| compound | space group | system | theory | theoretical band-gap energy [eV] | experimental value |
|---|---|---|---|---|---|
| tetragonal aluminum tantalate (AlTaO4) | P-4m2 | - | GW (G0W0 from PBE) | 4.71 | - |
| rhombohedral AgBiSe2 | R-3m | - | SCAN | 0.21 | AgBiSe2 (P-3m1): band gap 0.6 eV (at an unstated temperature) |
| tetragonal BaZrO2Cl2 | P4mm | - | PBE | 1.88 | - |
| SnSSe | - | sheet, +2.25% uniaxial strain in its plane, at right angles to a shortest lattice vector | HSE06@PBE | 1.36 | - |